First-principles data

r2SCAN gives the (001) surface plane of Fe3CoGa (space group Cm) a specific surface energy of 2.1 J/m^2.

r2SCAN predicts that Sr4In2N (space group I41/amd) has a D_calc of 4.69 g cm⁻³, an energy relative to competing phases of -23 meV atom⁻¹, a cohesive energy per atom of 3.04 eV/atom and an electronic density of states at the Fermi level N(EF) of 0.42 per eV per atom. In experiments on it, the density is 4.69 g/cm³ (tetragonal, calculated from X-ray cell).

r2SCAN gives Li2ZnSi (space group P63/mmc) a V/N of 16 Å3/atom. In experiments on Li2ZnSi (P-3m1), the volume is 16.06 Å³/atom (diffraction).

r2SCAN predicts that a neutral In vacancy in Sc2InN (space group P63/mmc) has a ΔM_tot per vacancy of 1.21 μB.

HSE06 gives CaWO4 (space group C2/c) a calculated band-gap energy of 4.9 eV.

r²SCAN+rVV10 gives Mn2Ni (space group Immm) a G-modulus of 55 GPa and an E of 142 GPa.

r2SCAN predicts that Ru4Ir3 (space group R-3m) has a calculated band-gap energy of 0.0 eV.

r²SCAN, against HSE06's band edges predicts that interstitial Na in BaSiO3 (space group R-3m) has a donor level below the CBM of 1.58 eV, a defect acceptor level above the valence band edge of 3.74 eV and a depth of the deepest CTL from the closest band edge of 1.58 eV.

r²SCAN+rVV10 predicts that the (01-18) surface plane of La4Mg3Sn (space group R-3m) has a specific surface energy of 0.9 J/m^2.

r²SCAN+rVV10 predicts that Ag12HgS6 (space group R-3) has a B0 of 56 GPa.

HSE06+D3 gives CdGa4Sb4Te (space group R3m) a formation energy per atom of -0.2 eV/atom.

HSE06 gives K3Ta3O6(BO3)2 (space group P-62m) a calculated minimum vertical gap between the valence and conduction bands of 4.39 eV, a D_calc of 5.55 g cm⁻³ and an energy relative to competing phases of -19 meV atom⁻¹. In the lab, it shows a band gap of 4.0 eV (powder, polymerisable complex gel synthesis) and a density of 5.61 g/cm³ (single crystal, measured density).